Calculated properties

inverse Heusler CoMn2Si was studied in PBEsol, where its magnetic moment equals 0.75 μB per atom.

Cd7MgS6Se2 [P3m1] was studied in r2SCAN, where its formation energy equals -0.88 eV per atom.

C2CdSiZr4 [P-6m2, hexagonal] was studied in LDA (remark: doubtful: it includes the strain energy of another functional's geometry), where its formation energy equals -0.72 eV per atom.

Nb11Ru [Immm, orthorhombic] was studied in GFN1-xTB (tight binding), where its volume equals 18.4 Å³ per atom.

Within PBEsol, Fe3Al [Fm-3m] (+1.5% uniaxial strain along [110]) is found to have a density of 7.076 g/cm³, a mean distance to the nearest neighbour of 2.448 Å, a shortest distance from Al to its first shell of neighbours of 2.450 Å, a longest distance from Al to its first shell of neighbours of 2.464 Å and a mean transverse strain of -0.436 %. Experimentally, unstrained Fe3Al (Fm-3m) has a density of 6.72 g/cm³.

BrCa4HN2 [R-3m, rhombohedral] was studied in LAK (remark: doubtful), where its hole mass (harmonic mean over directions) equals 3.988 m_e.

InNiPd4 [Cmmm, orthorhombic] was studied in PBEsol, where its magnetic moment equals 0.11 μB per atom.

Au3NbNi [C2/c, monoclinic] was studied in PET-OMat-S (machine-learned potential), where its volume equals 16.5 Å³ per atom.

Within r2SCAN, As3B7N2P2 [Cm, monoclinic] is found to have a volume of 10.7 Å³ per atom.

AgCo3Cu3 [I4mm, tetragonal] was studied in PBEsol, where its formation energy equals 0.13 eV per atom.

AlCrF6 [Fm-3m, cubic] was studied in HSE06, where its largest spin moment on one atom equals 2.572 μB.

LiNbRhTl [F-43m] was studied in HSE06, where its calculated band gap equals 1.31 eV.

Al3As6Ga2In [P3m1, trigonal] (ε_[11-20] = -0.8%, uniaxial) was studied in HSE06 (remark: doubtful: the cell may not be fully relaxed), where its shortest distance from As to its first shell of neighbours equals 2.449 Å.

Within SCAN, Ca2Cu2LaScSe6 [Pm, monoclinic] is found to have a calculated band gap of 0.77 eV.

Within MACE-MPA-0 (machine-learned potential), IrLa4S2Se [P2/m, monoclinic] is found to have a formation energy of -1.74 eV per atom.

Within HSE06+D3, C28H10F8Se4 [P21/c, monoclinic] is found to have a calculated smallest direct gap of 2.289 eV.

Br4HgPbTl2 [C2/m, monoclinic] (-0.5% biaxial strain parallel to (100)) was studied in PBEsol, where its electron effective mass equals 0.29 electron masses.

Within rigid-ion Morse (force field), ZnO [P3m1] is found to have a volume of 11.6 Å³ per atom. Measurements on ZnO (P63mc) find a volume of 11.90 Å³/atom (293 K, diffraction).

Within PBEsol, Be2Se5Zn3 [R3m, rhombohedral] is found to have a hole mass (harmonic mean over directions) of 0.325 m_e.

Within MS-B86bl, Cd5Fe4Ir [P4/mmm, tetragonal] (remark: doubtful: it includes the strain energy of another functional's geometry) is found to have a formation energy of 0.39 eV per atom.

Al4Ni3Ru2W [P4mm, tetragonal] (ε_[110] = +1%, uniaxial) was studied in PET-OMat-S (machine-learned potential), where its energy relative to the unstrained cell equals 0.827 meV/atom and its uniaxial stress, positive in tension equals 2.152 GPa.

Within BEEF-vdW, fcc Rn (R-3m symmetry prior to optimization) is found to have a bulk modulus of 3 GPa.

Within r2SCAN+rVV10, Ba2CrNbO6 [Fm-3m, cubic] (ε_[111] = +1.6%, uniaxial) (remark: not the ground state) is found to have an electron effective mass of 0.62 electron masses.

Cd2SSe4Zn3 [R3m, rhombohedral] was studied in r2SCAN, where its formation energy equals -0.80 eV per atom.